DFT results

Calculations on NiPtAl2 (P4/mmm) (on the lattice of RhPtAl2) with DFT-LDA yield a density of states N(E) averaged over approximately EF ± 0.2 eV of 0.462 states/eV per atom, an average Fermi velocity of 6.178 10⁵ m/s and a largest atomic spin magnetic moment of 0.000 μ_B.

With PBEsol+DMFT, we obtain for VSn3S7Se (P3m1) a maximum dynamically screened moment of a d shell in the paramagnetic state of 1.258 μ_B, a highest instantaneous on-site magnetic moment of the d electrons of 2.017 μ_B and a mass enhancement factor of 2.152.

With DFT (PBEsol), we obtain for Al2HfO6Pb (Amm2, No. 38) a static dielectric constant of 22.8.

With EAM (force field), we obtain for CoMoPt2 (P4/mmm, No. 123) a bulk modulus of 227 GPa.

Calculations on In2HfZrF10 (Cm) with DFT (PBEsol) yield a heat of formation of -3.10 eV atom⁻¹.

Calculations on Ni2RuSi4V2 (P3m1, No. 156) with SCAN+rVV10 yield a mean atomic volume of 13.9 A^3/atom.

With r2SCAN meta-GGA, we obtain for PSb2Sr3 (P-62m, No. 189) a mean atomic volume of 34.4 A^3/atom.

With r2SCAN meta-GGA, we obtain for Cu2In5P4S4Tl (I-42m, No. 121) a heat of formation of -0.43 eV atom⁻¹.

With DFT (PBEsol), we obtain for Au3Ca2In2Pd (P3m1, No. 156) (pressure: 2 GPa) a density of states N(E) averaged over approximately EF ± 0.2 eV of 0.469 states/eV per atom.

With r2SCAN meta-GGA, we obtain for Al4GaZn3 (R-3m, No. 166) (+2.4% [1-100]/[11-20] shear strain) a density of states N(E) averaged over approximately EF ± 0.2 eV of 0.328 states/eV per atom, a total energy per atom referenced to zero strain of 0.551 meV atom⁻¹ and a stress in shear of 0.511 GPa.

With PET-OMat-S (machine-learned potential), we obtain for AlRu5Ta4 (P4/mmm, No. 123) a Hill shear modulus of 73.73 GPa, a VRH Young's modulus of 200.1 GPa, a C11 of 337.7 GPa, a C12 of 181.9 GPa, a C13 of 195.1 GPa and a C33 of 286.5 GPa.

Calculations on HfZrPtTe6 (P3m1) with r2SCAN+rVV10 yield an a-axis length of 3.991 Å, a cell length c of 19.10 Å, a D_calc of 7.752 g/cm3 and a nearest-neighbor distance averaged over all atoms of 2.826 Å.

Experiment gives AgInSe2 (R-3m) a = 3.947, c = 19.884 Å (α-NaFeO2 type, 300 K, high-pressure phase, metastable at 1 bar). Experiment gives AgInSe2 (chalcopyrite, I-42d) a density of 5.81 g/cm³ (X-ray). With r2SCAN meta-GGA, we obtain for AISe (R-3m, No. 166) an a-axis length of 3.965 Å, a cell length c of 19.89 Å, a D_calc of 7.001 g/cm3 and a nearest-neighbor distance averaged over all atoms of 2.806 Å.

With r2SCAN+rVV10, we obtain for As4GeSTe6 (P-3m1, No. 164) ((0001) plane strained biaxially by +1%) a computed energy gap of 0.38 eV.

With TPSS, we obtain for AsS2 (C2/m, No. 12) an orientationally averaged effective hole mass (harmonic average) of 0.337 m0.

Calculations on Mg4Se3S (P-43m) with HSE06 hybrid DFT (remark: doubtful: it includes the strain energy of another functional's geometry) yield a heat of formation of -1.44 eV atom⁻¹.

Calculations on O4PbSnSr (Cmcm, No. 63) with MACE-MPA-0 (machine-learned potential) (remark: without LO-TO splitting) yield a maximum zone-center phonon frequency (no LO-TO splitting) of 724 cm-1.

Calculations on H2MgF4 (C2/m) with HSE06+BSE yield a binding energy Eb of the lowest-energy direct exciton of 1.616 eV, an energy of the lowest optically active exciton of 7.790 eV and an index of refraction at 589 nm (excitons included) of 1.437.

With r2SCAN meta-GGA, we obtain for WSb2 (Pnnm) an a-axis length of 6.470 Å, a unit-cell edge length b of 7.035 Å, a cell length c of 3.035 Å, a D_calc of 10.27 g/cm3, a nearest-neighbor distance averaged over all atoms of 2.769 Å and a minimum W–neighbor distance d_min of 2.769 Å.

Calculations on AlCoCu2Pt2 (Fmm2, No. 42) (pressure: 12 GPa) with EV93 yield a net magnetic moment μ of 0.22 μ_B/atom.

Calculations on C9H3Br2NO2S (C2/c) with rVV10 yield a heat of formation of -0.14 eV atom⁻¹.

In the lab, unstrained Mn2AlB2 (Cmmm) shows a volume of 9.35 Å³/atom (diffraction). With DFT (PBEsol), we obtain for Mn2AlB2 MAB phase (Cmmm) (+2% uniaxial strain along [001]) a mean atomic volume of 8.9 A^3/atom.

Calculations on Mn2Rh5Cu (I4/mmm) (at 12 GPa) with DFT (PBEsol) (remark: not the ground state) yield an a-axis length of 5.234 Å, a cell length c of 7.240 Å, a D_calc of 11.52 g/cm3, a nearest-neighbor distance averaged over all atoms of 2.588 Å, a minimum distance from Cu to its nearest neighbors of 2.588 Å and a maximum first-shell Cu–neighbour separation r_max of 2.617 Å.

With PET-OMat-S (machine-learned potential), we obtain for CuHfInPt (P42/mmc, No. 131) a mean atomic volume of 17.7 A^3/atom.

With SevenNet-l3i5 (machine-learned potential), we obtain for Ca3SrTa2O9 (P-3m1) a frequency of the lowest Γ-point optical mode (negative values denote imaginary frequencies) of -226.2 cm-1.

Calculations on MoP2 (Cmc21) with SevenNet-l3i5 (machine-learned potential) yield a mean atomic volume of 14.9 A^3/atom.

Calculations on AuMnZr6 (Cmmm, No. 65) with DFT (PBEsol) yield a mean atomic volume of 19.7 A^3/atom.

Measurements on C6H2B2Cl2O4 (P-1) at ambient pressure find a volume of 13.04 Å³/atom (100 K, diffraction). Calculations on C6H2B2Cl2O4 (P-1) (at 4 GPa) with rVV10 yield a mean atomic volume of 10.7 A^3/atom.

With r2SCAN meta-GGA, we obtain for AsCa2Ni3 (R-3m, No. 166) (+3.6% [0001]/[11-20] shear strain) a nearest-neighbor distance averaged over all atoms of 2.660 Å, a minimum distance from As to its nearest neighbors of 2.494 Å and a maximum first-shell As–neighbour separation r_max of 2.569 Å.

With PET-OMat-S (machine-learned potential), we obtain for Y8ON (C2) (+1.5% biaxial strain in the (010) plane) a mean atomic volume of 29.3 A^3/atom.

Calculations on CuO (Cmce) (+0.5% uniaxial strain along [100]) with DFT (PBEsol) yield a density of states N(E) averaged over approximately EF ± 0.2 eV of 0.767 states/eV per atom, a total energy per atom referenced to zero strain of 0.211 meV atom⁻¹ and a uniaxial normal stress (compression negative) of 0.999 GPa.

With DFT (PBEsol), we obtain for Pb3S9SrTa2 (P-3m1, No. 164) a heat of formation of -0.75 eV atom⁻¹.